In experiments on H5As3O10 (P-1), the volume is 10.29 Å³/atom (diffraction). Within HSE06+D3, triarsenic acid (H5As3O10) (space group P-1) is found to have an atomic volume of 10.1 A^3/atom.
Within r2SCAN+rVV10, BeKBO3 (space group C2/m) is found to have a static dielectric constant of 5.3.